Calculated properties

| formula | symmetry | case | theory | remark | result | experimental value |
|---|---|---|---|---|---|---|
| Ta2V4CN2 | C2 | on the lattice of Ta2Nb4CN2 | HSE12s | - | density of states within about 0.2 eV of the Fermi energy 0.376 states/eV per atom | - |
| CaSe | R3m | with the lattice vectors of SrSe | AM05 | - | theoretical smallest valence-to-conduction band gap at the same k-point 2.368 eV | unstrained CaSe (Fm-3m): smallest direct gap = 4.9 eV |
| NiF3 | R-3c | on the lattice of PdF3 | GGA-PBEsol | - | total magnetic moment per atom 0.26 μ_B/atom | - |
| LiTa2NbO8 | Cm | - | r²SCAN | - | mean atomic volume 13.3 Å³/atom | - |
| Ca2AgIn | Fm-3m | - | OFR2 | - | density of states within about 0.2 eV of the Fermi energy 0.626 states/eV per atom; mean Fermi speed 6.671 10⁵ m/s | - |
| NbRuNiAl | I-4m2 | - | GGA-PBEsol | - | elastic stiffness constant C13 198.4 GPa; elastic stiffness constant C33 274.2 GPa; elastic stiffness constant C44 92.91 GPa; Voigt-Reuss-Hill Poisson ratio ν_VRH 0.361; vL (polycrystal) 6.031 km/s; transverse elastic wave velocity in the polycrystal 2.812 km/s | - |
| NbV2Mo | C2 | - | PET-OMAD-S (machine-learned potential) | - | highest Gamma-point phonon wavenumber of the calculated cell 270.2 cm⁻¹; ΔH_mix relative to V3Mo (Immm) and Nb3Mo (Immm) 43.90 meV per atom | - |
| Na2Pd3O4 | Immm | - | optPBE-vdW | - | mean atomic volume 12.7 Å³/atom | - |
| TaNb2Mo3 | P4/mmm | with the lattice vectors of TaW2Mo3 | r²SCAN | - | phonon-limited in-plane resistivity ρab at 300 K 4.075 μΩ-cm; phonon-limited resistivity along the c axis at 300 K 5.000 μΩ-cm; total EPC strength λ 0.274; electronic MFP λe (T = 300 K) 16.20 nm | - |
| Al5P2As2Sb | R3m | - | GW (G0W0@HSE06) | - | theoretical bandgap energy 1.24 eV | - |
| KNaAg2C4N4 | P2/m | at a pressure of 6 GPa | r²SCAN | - | wavenumber of the lowest-lying optical phonon at the Brillouin zone centre (negative if imaginary) 26.01 cm⁻¹ | - |
| InAl3P4 | Pm | - | PET-OMAD-S (machine-learned potential) | - | bulk modulus B0 77 GPa | - |
| W2GaC | P6_3/mmc | - | MS1 | - | theoretical bandgap energy 0.00 eV | - |
| HfNiSi2 | P4/nmm | - | GGA-PBEsol | - | density of states within about 0.2 eV of the Fermi energy 0.593 states/eV per atom; arithmetic mean of the Voigt and Reuss shear moduli 94.53 GPa; VRH-averaged elastic modulus E 234.3 GPa; elastic stiffness constant C11 258.2 GPa; elastic stiffness constant C12 99.02 GPa; elastic stiffness constant C13 107.7 GPa | - |
| MnCoTe | F-43m | - | PBEsol+DMFT | - | largest screened d-shell local moment in the paramagnetic phase 3.701 μ_B; instantaneous d-shell moment (maximum over sites) 3.818 μ_B | - |
| Ge2PN3 | P2_1 | - | GGA-PBEsol | doubtful: it relaxed to a cell whose proportions differ from the given one's by over 8% | Debye temperature from elastic constants 497.1 K | - |